Task: estimate the rVV10 result for C$_6$H$_{10}$Cl$_4$N$_4$Sn in #2 (remark: without LO-TO splitting).
Answer: top optical phonon 3211 cm-1

Q: What does r²SCAN give for MgHf4InC2 in P-6m2?
A: The density is 10.21 g/cm³, the mean distance to the nearest neighbour is 2.495 Å, the lattice constant a is 3.292 Å, the lattice constant c is 15.21 Å and the mean distance from the Hf site to its 3 nearest neighbours is 2.261 Å.

Q: What does HSE06 give for EuAgTeF in #129?
A: The largest spin moment on one atom is 6.723 μB.

Task: estimate the PET-OMat-S (machine-learned potential) result for Cs3SO4H in P-43m (+1% uniaxial strain along [111]).
Answer: volume 25 Å³/atom

Task: estimate the PBEsol result for LaScO$_2$Se in #63 (+3.6% uniaxial strain along [100]).
Answer: volume 18 Å³/atom

Q: What does LDA give for pseudobrookite-type Ga$_2$TiO$_5$?
A: The mean electron mass is 1.33 m_e.

Q: What does PBEsol give for Pb$_2$CN$_2$Cl$_2$ in #12?
A: The transverse speed of sound in a polycrystal is 1.582 km/s and the elastic Debye temperature is 192.4 K.

Q: What does OFR2 give for Mg$_3$InTe$_4$ in #65 (remark: doubtful: it includes the strain energy of another functional's geometry)?
A: The energy of formation is -0.7 eV/atom.

Q: What does MACE-MPA-0 (machine-learned potential) give for CdInGaGeN$_4$ in #82 (-1% uniaxial strain along [100])?
A: The energy relative to the unstrained cell is 0.453 meV/atom and the uniaxial stress, positive in tension is -1.029 GPa.

Task: estimate the r²SCAN result for Ta5Nb in P-3m1.
Answer: density 15.27 g/cm³, mean distance to the nearest neighbour 2.847 Å, lattice constant a 4.683 Å, lattice constant c 5.715 Å and mean distance from the Nb site to its 8 nearest neighbours 2.857 Å

Q: What does r²SCAN give for MgHg$_4$S$_5$ in #156 (-3% uniaxial strain along [1-100])?
A: The mean transverse strain is 1.101 %.

Task: estimate the SevenNet-l3i5+D3(BJ) (machine-learned potential) result for SrTiO3 in P4mm.
Answer: volume 12 Å³/atom
In experiments on SrTiO3 (Pm-3m), the volume is 11.85 Å³/atom (diffraction).

Q: What does r2SCAN+rVV10 give for Ni$_{12}$AlP$_3$ in #123?
A: The density of states within about 0.4 eV of the Fermi level is 0.726 states/eV per atom.

Task: estimate the HSE06 result for MgZn$_6$Se$_5$Te$_2$ in #160 (-0.8% biaxial strain in the (0001) plane).
Answer: theoretical band gap 1.2 eV

Task: estimate the r2SCAN+D3(BJ)-ATM result for K$_3$AsS$_4$ (potassium thioarsenate) in #217 (on the lattice of Rb3AsS4).
Answer: mean electron mass 0.94 m_e

Task: estimate the PET-OMAD-S (machine-learned potential) result for IrRu$_5$ in #65 (-1% biaxial strain in the (001) plane).
Answer: energy relative to the unstrained cell 5.377 meV/atom and mean in-plane stress, positive in tension -6.505 GPa

Q: What does LDA give for N (nitrogen) in #15 (at 4 GPa)?
A: The hole mass (harmonic mean over directions) is 3.193 m_e.

Q: What does PBEsol give for Y4Pd2ZnGa in R-3m (on the lattice of Y4Cu2ZnGa)?
A: The density of states within about 0.2 eV of the Fermi level is 0.625 states/eV per atom, the shear modulus (Hill average) is 32.31 GPa, the Young's modulus (Hill average) is 86.53 GPa, the elastic constant C11 is 137.1 GPa, the elastic constant C12 is 68.61 GPa and the elastic constant C13 is 63.89 GPa.

Task: estimate the r²SCAN result for Ba2SrRu3O9 in R-3m (at 1.5 GPa).
Answer: change in volume -1.188 %

Task: estimate the r²SCAN result for ZrSeS in #115.
Answer: density 4.437 g/cm³, mean distance to the nearest neighbour 2.602 Å, lattice constant a 7.542 Å, lattice constant c 10.65 Å and mean distance from the Zr site to its 6 nearest neighbours 2.636 Å

Q: What does r²SCAN give for La$_2$CdPtO$_6$ in #148 (+1.2% uniaxial strain along [1-100])?
A: The energy relative to the unstrained cell is 0.675 meV/atom and the uniaxial stress, positive in tension is 1.422 GPa.

Task: estimate the PBEsol result for Ta$_2$MoWCo$_8$ in #115.
Answer: energy of formation -0.1 eV/atom

Q: What does r²SCAN give for In2AsAl2P5 in I-4m2?
A: The volume is 23 Å³/atom.

Task: estimate the r²SCAN result for Li$_{12}$As$_2$BiP in #44 (-2.4% uniaxial strain along [010]) (remark: doubtful).
Answer: hole mass (harmonic mean over directions) 0.454 m_e